Crystal & Symmetry & System & Theory & Remark & Result & experiment \\
\hline
Ba7Ca(O2)8 & Cm & - & DFT-PBEsol & - & modulus of rigidity 35 GPa; Young's modulus E 90 GPa & - \\
Al2OSc4 & I4/mmm & - & r²SCAN+rVV10, from the elastic constants & - & polycrystalline P-wave velocity V_P 6.65 km s⁻¹; v_t (polycrystal) 3.49 km s⁻¹; θ_D from the elastic constants C_ij 409 K & - \\
Li2SrZn & R3m & - & rev-vdW-DF2 & - & calculated energy gap 0.00 eV & - \\
nitratine (nitrate of soda) & R-3c & - & r²SCAN+rVV10 & - & density 2.41 g/cm3; formation energy ΔE_cp relative to the most competing phases -258 meV per atom; cohesive energy (E_coh) 3.93 eV per atom & density = 2.257 g/cm³ (given as specific gravity), cohesive energy = 1795.4 kJ/mol, or 3.7216 eV per atom (enthalpy of atomisation at 298.15 K) \\
orthorhombic distrontium germanide & Pnma & - & DFT-HSE06 & - & magnetic moment 0.00 μ_B/atom & - \\
FeRe2Sn (110) & F-43m & - & DFT-r2SCAN & - & surface energy σ 1.38 J/m2 & - \\
CaF6Mg2 & P-31m & - & DFT-r2SCAN & - & ⟨γ⟩_Wulff 0.68 J/m2; flatness of the crystal's equilibrium form 1.11; elongation of the Wulff shape 1; Wulff shape sphericity Ψ 0.91; formation energy E_f of 5 nm NPs -3.877 eV per atom & - \\
LiSe5Sn4 (001) & I4/m & - & r²SCAN+rVV10 & - & work function φ 4.58 eV & - \\
zircon-type thulium orthovanadate & - & - & DFT-HSE06 & 4f levels left out & calculated energy gap 4.47 eV & band gap = 3.7 eV (optical measurement) \\
InSb2Se & P4/mmm & (210) surface & DFT-PBEsol & - & work function φ 4.33 eV & - \\
Cu2HgO4 & I41/a & - & r²SCAN+U & - & calculated energy gap 0.46 eV & - \\
HgK2O2 & I4/mmm & - & DFT-r2SCAN & - & high-frequency dielectric constant ε_∞ (r2SCAN) 2.98 & - \\
CdHg3Se4 (110) & Pmn21 & - & r²SCAN+rVV10 & - & ionization energy 5.64 eV & - \\
GaO4Os & I41md & - & DFT-r2SCAN & - & maximum local magnetic moment 1.19 μ_B; J_s 0.00 T; magnetic energy difference ΔE = E_other − E_FM (lowest-energy other order) -162 meV per magnetic atom & - \\
C7RuSi4V20 (111) & Cmm2 & - & DFT-r2SCAN & - & surface energy σ 2.83 J/m2 & - \\
B2C2Mg & Pnnm & - & DFT-HSE06 & - & volume per atom 9.2 Å³/atom & - \\